First-principles data

Q: What does r²SCAN give for ordered Ta0.5Nb0.5P (space group P-6)?
A: The density of states within about 0.4 eV of the Fermi energy is 0.374 states/eV per atom.

Q: What does r²SCAN give for CuSn8Sb (space group C222) (remark: doubtful: it includes the strain energy of another functional's geometry)?
A: The ΔEf is 0.18 eV per atom.

Q: What does GGA-PBEsol give for AgSn2AsBr2 (space group P-6m2)?
A: The ΔEf is -0.31 eV per atom.

Task: estimate the PET-OMat-S+D3(BJ) (machine-learned potential) result for anatase-type ZrO2.
Answer: volume per atom 14.4 Å^3/atom
Experimentally, ZrO2 (P21/c) has a volume of 11.72 Å³/atom (diffraction).

Q: What does HSE give for ZrTiS4 (space group P-3m1) (-2.4% biaxial strain in the (0001) plane) (remark: doubtful: the step to a band edge, which was taken from another method's bands, may not hold here)?
A: The calculated band-gap energy is 0.63 eV.

Q: What does PBE+SOC give for rock-salt RbBr?
A: The electron band mass is 0.39 m_0.

Q: What does MACE-MPA-0 (machine-learned potential) give for ordered Mg0.5Zn0.5O (space group P3m1) (P3m1 ordering, 50% unlike pairs)?
A: The volume per atom is 12.3 Å^3/atom.

Q: What does GGA-PBE give for Mg2GeO4 (space group P-3m1)?
A: The ΔEf is -2.30 eV per atom.

Q: What does GGA-PBE give for Sr2ZrRuO6 (space group I4/m) (-0.8% biaxial strain in the (100) plane)?
A: The lattice parameter c is 8.098 Å, the D_calc is 5.858 g/cm³, the average nearest-neighbor distance is 2.126 Å, the shortest center-to-vertex distance in the Zr coordination polyhedron is 2.065 Å, the distance from Zr to its farthest first-shell neighbor is 2.086 Å and the strain perpendicular to the (100) plane is 0.700 %.

Task: estimate the rVV10 result for α-SnS (+2.4% biaxial strain in (100), no Poisson relaxation).
Answer: average nearest-neighbor distance 2.684 Å, shortest center-to-vertex distance in the Sn coordination polyhedron 2.684 Å and distance from Sn to its farthest first-shell neighbor 2.728 Å

Task: estimate the GGA-PBE result for SnSiO4 (space group F-43m) (remark: doubtful).
Answer: hole effective mass mh* harmonically averaged over directions 2.253 m_0

Task: estimate the MACE-MPA-0 (machine-learned potential) result for KTlI2 (space group P4/mmm).
Answer: bulk elastic modulus 14 GPa

Q: What does PBE+D3(BJ) give for NbReS3Se (space group P3m1)?
A: The volume per atom is 18.5 Å^3/atom.

Q: What does optB88-vdW give for Ni2CoAl (space group P3m1) (external pressure of 2.5 GPa)?
A: The density of states within about 0.2 eV of the Fermi energy is 1.104 states/eV per atom, the ⟨vF⟩ is 2.253 10⁵ m/s, the spin polarization around the Fermi energy is -41.14 % and the largest on-site spin moment is 1.154 μ_B.

Task: estimate the r²SCAN result for PbRuSe4 (space group Cmmm).
Answer: calculated band-gap energy 0.00 eV

Q: What does GFN1-xTB (tight binding) give for WSSe (space group P3m1) (remark: doubtful: it relaxed to a cell whose proportions differ from the given one's by over 8%)?
A: The calculated band-gap energy is 1.27 eV.
As measured, WSSe (P3m1) has an optical gap of 1.9 eV (film, 1 layer, 0 K, photoluminescence).

Task: estimate the GGA-PBE result for NiCrO4 (space group Pnma).
Answer: net magnetic moment μ 0.33 μB/atom

Q: What does LDA give for MgHgSeTe (space group Pmm2) (at the lattice parameters of MgMnSeTe)?
A: The hole effective mass mh* harmonically averaged over directions is 0.153 m_0.

Task: estimate the PBE+D3(BJ) result for Mo4S3Te5 (space group Pm) (+3% biaxial strain in the (001) plane).
Answer: distance from Te to its farthest first-shell neighbor 2.799 Å and strain perpendicular to the (001) plane -2.882 %

Q: What does GGA-PBE give for ordered Ga0.5Al0.5N (space group R3m) (remark: without LO-TO splitting)?
A: The highest-frequency Γ mode without LO–TO splitting is 691 cm-1.

Task: estimate the GGA-PBE result for CrMnZnAl9 (space group P-6m2).
Answer: D_calc 3.609 g/cm³, average nearest-neighbor distance 2.601 Å, cell length a 8.560 Å, lattice parameter c 3.010 Å and average distance from the Cr site to its 11 nearest neighbors 2.673 Å

Task: estimate the LDA result for Ni3Ga2Sn2 (space group Cm).
Answer: density of states within about 0.2 eV of the Fermi energy 0.479 states/eV per atom

Task: estimate the mBJ result for Sr2HgB2O6 (space group R-3m).
Answer: calculated band-gap energy 3.25 eV

Q: What does r²SCAN give for InGaAsSb (space group P3m1) (biaxially strained by +0.5% in the (0001) plane)?
A: The calculated band-gap energy is 0.00 eV.

Q: What does r²SCAN give for Na2MgV2O7 (space group P-421m)?
A: The largest on-site spin moment is 0.000 μ_B.

Q: What does SevenNet-0+D3(BJ) (machine-learned potential) give for YAlO3 (space group R-3c) (biaxially strained by +0.75% in the (0001) plane) (remark: without LO-TO splitting)?
A: The highest-frequency Γ mode without LO–TO splitting is 745 cm-1.

Q: What does GGA-PBEsol give for CdInGaO4 (space group R3m)?
A: The electron band mass is 0.15 m_0.

Task: estimate the GGA-PBEsol result for MoCo (space group Pm-3m) (remark: not the ground state).
Answer: D_calc 9.909 g/cm³, average nearest-neighbor distance 2.564 Å, cell length a 2.961 Å and average distance from the Mo site to its 8 nearest neighbors 2.564 Å

Q: What does PET-OMat-S (machine-learned potential) give for NaSi5 (space group P-421m) (remark: without LO-TO splitting)?
A: The highest-frequency Γ mode without LO–TO splitting is 506 cm-1.

Task: estimate the GGA-PBE result for Zr4RuPt3Si4 (space group Pm) (+1% uniaxial strain along [010]).
Answer: volume per atom 16.5 Å^3/atom

Q: What does GGA-PBE give for HfVO4 (space group Pmn21)?
A: The net magnetic moment μ is 0.17 μB/atom.

Q: What does GGA-PBE give for BaZrO2 (space group R3m) (remark: doubtful: the gap is so narrow that the bands may be crossed or inverted)?
A: The calculated band-gap energy is 0.02 eV.